Computed values

TiWIrCu (P4mm, no. 99) by PBEsol (remark: doubtful: the cell is unstable against strain in DFT) → C11 194.4 GPa, C12 291.5 GPa, C13 202.7 GPa, C33 315.2 GPa, C44 131.9 GPa
calcite-type MgCO3 by PBEsol → a 4.648 Å, c 14.88 Å, theoretical density 3.016 g/cm^3, mean nearest-neighbour distance 1.454 Å [experimental value: a = 4.637, c = 15.023 Å (calcite type), density = 3.01 g/cm³ (magnesite, at STP)]
AgCuAl (P3m1) by PBE → mean atomic volume 15.2 Å3/atom
CsCl-type RuGa by PBEsol → Θ_D (elastic) 437.3 K
MgZnO2 (R3m, no. 160) by PBEsol (remark: without LO-TO splitting) → ω_max(Γ) 542 cm-1
HfN (P63/mmc, no. 194), lattice fixed to that of NbN by r2SCAN (remark: without LO-TO splitting) → ω_max(Γ) 645 cm-1
ScInN2 (R-3m, no. 166) by LDA → softest optical mode frequency at q = 0 (negative if unstable) 136.6 cm-1
InN by PBEsol on HSE06 bands + spin-orbit coupling → direction-averaged μ_e at 300 K 5284 cm2/V·s, μ_n (⊥ c, T = 300 K) 5492 cm2/V·s, 300 K electron mobility along the crystallographic c-axis 4868 cm2/V·s, μ_n (∥ strain plane, avg., 300 K) 5492 cm2/V·s, μ_e at 300 K (⊥ strained plane) 4868 cm2/V·s, p-type carrier mobility at 300 K (orientational average) 50.99 cm2/V·s [experimental value: electron mobility = 3300 cm²/(V s), electron mobility = 3200 cm²/(V s) (wurtzite, 298 K, low doping), hole mobility = 30 cm²/(V s) (wurtzite, 300 K)]
ScGaAl2N4 (P4mm, no. 99) by r2SCAN → hole conductivity effective mass (directional harmonic mean) 0.353 mₑ
Pt (Fm-3m) by r2SCAN → N(E) within ~0.2 eV of E_F 1.759 states/eV per atom, average Fermi velocity 4.320 10⁵ m/s, ħω_p (directional average) 8.848 eV, orientation-averaged ρλ product 3.603 10⁻¹⁶ Ω m² [experimental value: plasma energy = 5.15 eV (Drude fit by eye to infrared optical constants)]
AlN by PBEsol → C33 355.6 GPa, C44 111.7 GPa, isotropic Poisson ratio (VRH) 0.253, longitudinal sound velocity v_l (polycrystalline) 10.55 km s⁻¹, aggregate shear-wave velocity V_S 6.068 km s⁻¹, Θ_D (elastic) 917.4 K [experimental value: C33 = 388.5 GPa (single crystal, 300 K), C44 = 118 GPa, Poisson's ratio = 0.24 (ceramic), longitudinal speed of sound = 10400 m/s (single crystal, thickness extensional mode), transverse speed of sound = 6.27 km/s (typical polycrystalline ceramic, density 3.23 g/cm3), Debye temperature = 1150 K (298 K)]
Li2PdAl (F-43m, no. 216) by r2SCAN → mean atomic volume 13.9 Å3/atom [experimental value: volume = 13.72 Å³/atom (diffraction)]